Calculated properties

We ran HSE on the (110) surface of Pb3SSeTe (C2/m) (12.4 Å film) and found that its computed min. direct gap is 1.463 eV.

When a (101̄1) slab of BaCaBiBr (R3̄m) (t_film = 13.5 Å) is calculated with optB88-vdW, the computed min. direct gap is 1.577 eV.

When a 2D sheet of SbGaTe₃ (P2₁/m) (1 layer thick) is calculated with HSEsol, the computed min. direct gap is 0.935 eV.

We ran PBEsol+D3(BJ) on a sheet of SnZnTe2 (P63mc) (2 layers) and found that its computed min. direct gap is 0.633 eV.

We ran HISS on a (100) slab of RbLi₂F₃ (Immm) (t_film = 7.7 Å) and found that its computed min. direct gap is 8.551 eV.

We ran HSE on the (010) surface of Rb2Cu2ZrS4 (C2/m) (7.6 Å film) and found that its computed min. direct gap is 2.519 eV.

When the (100) surface of In3Ga2PSb4 (Imm2) (6.6 Å film) is calculated with HSE, the computed min. direct gap is 0.777 eV.

We ran MS-PBEl on a 2D sheet of SnZnS₂ (Cm) (thickness of 3 layers) and found that its computed min. direct gap is 2.330 eV.

When the (110) surface of Ca2Ni3O8 (C2/m) (5.0 Å film) is calculated with HSE, the computed min. direct gap is 1.986 eV.

When the (100) surface of KNaCdSnS4 (I-4) (10.5 Å film) is calculated with HSE, the computed min. direct gap is 2.963 eV.

When a (010)-oriented slab of Pb₃Sn₂Se₅ (approx. thickness: 9 Å, orientation: {100} (parent cubic basis), substitution: Ge for outermost Sn) is calculated with LDA, the computed min. direct gap is 0.537 eV.

As measured, bulk Ta2O5 (Amm2) has a band gap of 4.0 eV (powder, diffuse reflectance). We ran GGA-PBEsol on a (001) slab of B-tantalum pentoxide (t_film = 5.4 Å) and found that its computed min. direct gap is 2.701 eV.

When a (100) slab of CsBeF₃ (P2₁2₁2₁) (t_film = 7.2 Å) is calculated with sX-LDA, the computed min. direct gap is 8.556 eV.

When a (010) slab of BiGaSe₃ (P2₁/m) (t_film = 11.7 Å) is calculated with GGA-PBEsol, the computed min. direct gap is 1.300 eV.

Measurements on La2O3 (C-form, Ia-3) find an optical gap of 5.6 eV (film, onset of strong absorption, UV absorption edge). We ran HISS+SOC on a (0001) slab of lanthanum oxide (La₂O₃) (R3̄c) (t_film = 10.3 Å) and found that its computed min. direct gap is 3.391 eV.

When the (110) surface of Sc2Zr2O7 (C2/m) (5.3 Å film) is calculated with HSE, the computed min. direct gap is 5.207 eV.

When In₂GaAs₃ (Cmc2₁) is calculated with r²SCAN, the computed min. direct gap is 0.233 eV.

When a (112̄0) slab of InGa₃P₃As (R3m) (t_film = 7.9 Å) is calculated with HSE, the computed min. direct gap is 2.273 eV.

We ran GGA-PBEsol on a (112̄0) slab of MgCd₂Sn₂Se₅ (R3m) (t_film = 4.1 Å) and found that its computed min. direct gap is 2.047 eV.

We ran r²SCAN on a (100) slab of PbClI (P4/nmm) (t_film = 14.2 Å) and found that its computed min. direct gap is 3.045 eV.

We ran HSE on a 2D sheet of In₂ZrI₆ (R3̄) (thickness of 4 layers) and found that its computed min. direct gap is 1.988 eV.

When a (010) slab of GaAl₃P₂Sb₂ (Cm) (t_film = 4.1 Å) is calculated with HISS, the computed min. direct gap is 2.753 eV.

We ran GGA-PBEsol on a (101)-oriented slab of RbIF (≈8-Å-thick layer with the outermost Rb substituted by K, indices in the ordered crystal's lattice basis) and found that its computed min. direct gap is 1.504 eV.

We ran GGA-PBEsol on Pb₂Sn₂HgS₅ (Cm) and found that its computed min. direct gap is 0.384 eV.

We ran GW (G₀W₀@PBE) on LiF2H (R-3m) and found that its computed min. direct gap is 12.44 eV.

We ran HSEsol on the (010) surface of SrBiO2Br (P21/m) (10.6 Å film) and found that its computed min. direct gap is 4.155 eV.

In experiments on bulk LiCl (Fm-3m), the band gap is 9.4 eV. When a (110) slab of zinc-blende lithium chloride (t_film = 15.4 Å) is calculated with GGA-PBEsol, the computed min. direct gap is 5.844 eV.

Experimentally, bulk UO3 (P21) has a band gap of 2.17 eV (experimental value quoted from Idriss). We ran GGA-PBEsol on a (100) slab of η-uranium trioxide (t_film = 10.4 Å) and found that its computed min. direct gap is 1.746 eV.

In experiments on bulk LaOBr (P4/nmm), the optical gap is 5.35 eV (powder, diffuse reflectance edge). When the (100) surface of LaOBr (P4/nmm) (12.3 Å film) is calculated with GGA-PBEsol, the computed min. direct gap is 3.779 eV.

When a (010) slab of CuCd₂GaS₄ (Cm) (t_film = 5.8 Å) is calculated with HSE, the computed min. direct gap is 1.999 eV.

We ran TASK on a (100) slab of GaAl₄PSb₄ (Imm2) (t_film = 4.3 Å) and found that its computed min. direct gap is 2.380 eV.

When a (001) slab of Ba₃Si₂As₄ (C2/c) (t_film = 12.9 Å) is calculated with HSE, the computed min. direct gap is 1.509 eV.